DFT results

[PBEsol+SOC] AlB2-type MnB2, sheared by +1.12% between the [0001] and [11-20] axes: density of states N(E) averaged over approximately E_F ± 0.4 eV = 0.268 states/eV per atom, largest local magnetic moment (spin contribution) = 2.378 μB, magnitude of the largest atomic orbital magnetic moment = 0.003 μB; vs experiment: unstrained MnB2 (P6/mmm): ordered moment 2.6 μB (powder, for Mn, neutron diffraction)
[rVV10] Sb4Se3 (space group Pnma), at a pressure of 2 GPa (remark: without LO-TO splitting): top zone-centre optical mode = 189 cm^-1
[RS-DDH] CsIO3 (space group R3m): calculated bandgap energy = 5.44 eV; vs experiment: band gap 4.2 eV (powder)
[HSE06] TaIrCo4 (space group F-43m): calculated bandgap energy = 0.00 eV
[LMBJ] RbLi2Sb (space group Amm2): electron effective mass = 0.32 m0
[LDA] Ge2C3 (space group R3m): formation energy from the elements = 0.71 eV/atom
[PET-OMAD-S (machine-learned potential)] MgZnO2 (space group P-4m2), at 1.5 GPa: lattice thermal conductivity (κ_xx + κ_yy + κ_zz)/3 at 300 K = 39.85 W/mK, lattice contribution to the thermal conductivity normal to the c axis at 300 K = 43.83 W/mK, lattice contribution to the c-axis thermal conductivity at 300 K = 31.91 W/mK, average lattice thermal conductivity of the isotopically pure crystal at 300 K = 43.44 W/mK
[r2SCAN+D3(BJ)] Ge3C (space group C2/m): density of states N(E) averaged over approximately E_F ± 0.2 eV = 0.049 states/eV per atom
[LDA] Cd2BN2Cl (space group C2/c): harmonic mean of the directional hole effective masses = 0.991 m0
[PBEsol] AgPt2Zn (space group I-4m2): compression modulus = 194 GPa
[PET-OMat-S (machine-learned potential)] TaNb3Mo4 (space group Pmmm), +0.8% uniaxial strain along [010] (remark: without LO-TO splitting): top zone-centre optical mode = 247 cm^-1
[LDA] Sn2CN4 (space group Aea2): calculated bandgap energy = 1.71 eV
[SCAN+rVV10] CaMnSe2O8 (space group C2/m), cell parameters taken from CaMnS2O8: largest local magnetic moment (spin contribution) = 4.501 μB
[PBEsol] W2AlGaS8 (space group Cm): compression modulus = 64 GPa
[PBEsol] MgMoN2 (space group P63/mmc), at a pressure of 6 GPa: calculated minimum direct energy gap = 1.648 eV
[SevenNet-0 (machine-learned potential)] Sr3Ca3SiS8 (space group R-3m): frequency of the lowest Γ-point optical mode (negative values denote imaginary frequencies) = 68.88 cm^-1
[r²SCAN] ScZrW4 (space group F-43m), (111) biaxial strain, ε = -0.75%: mean atomic volume = 18.2 Å³ per atom
[SOGGA] SrZnCl4 (space group I41/a): mean atomic volume = 24.4 Å³ per atom
[HSE06] BaSr5S2Se4 (space group C2/m): calculated bandgap energy = 3.07 eV
[MACE-MPA-0 (machine-learned potential)] SrZn2GaSi (space group I4mm), +2.4% strain applied along the [100] axis: strain energy per atom = 2.980 meV atom⁻¹, stress along the uniaxial loading direction (positive for tension) = 1.945 GPa
[r2SCAN+rVV10] Zr3SSeTe4 (space group P3m1), -1% biaxial strain in the (0001) plane: mean atomic volume = 28.3 Å³ per atom
[PBEsol] YAgTe2 (space group P-3m1): mean atomic volume = 27.2 Å³ per atom
[r²SCAN] MgB2C2 (space group Pnnm), at 10 GPa: longest Mg bond length in the first coordination shell = 2.386 Å, volume change = -6.879 %
[HSE06] MoMn2Al (space group Fm-3m) (remark: doubtful): total magnetic moment per atom = 1.41 Bohr magnetons per atom
[HSE06] TiNi2 (space group Fd-3m), -1.6% uniaxial strain along [001] (remark: without LO-TO splitting): top zone-centre optical mode = 423 cm^-1
[HSEsol] W2Mo2Si7Ge (space group I4mm): mean atomic volume = 13.3 Å³ per atom
[PBEsol] WRuIr2 (space group Cmcm): lattice parameter a = 5.447 Å, lattice parameter b = 9.511 Å, cell parameter along the c axis = 4.360 Å, D_calc = 19.68 g/cm³, mean nearest-neighbour (NN) spacing = 2.684 Å
[HSE06] AuInSn (space group R-3m): mean atomic volume = 24.5 Å³ per atom
[PET-OMat-S (machine-learned potential)] Hf2Mo2CN2 (space group Imm2): compression modulus = 242 GPa
[AM05+U] AcCuSeO6 (space group P312), on the lattice of AcCuTeO6: total magnetic moment per atom = 0.22 Bohr magnetons per atom
[PET-OMat-S (machine-learned potential)] In2Al2P3Sb (space group R3m): mean atomic volume = 25.8 Å³ per atom
[rev-vdW-DF2] HfZr2S2Se4 (space group P3m1), (0001) biaxial strain, ε = -1.5%: strain energy per atom = 5.096 meV atom⁻¹, average in-plane stress (tensile positive) = -2.192 GPa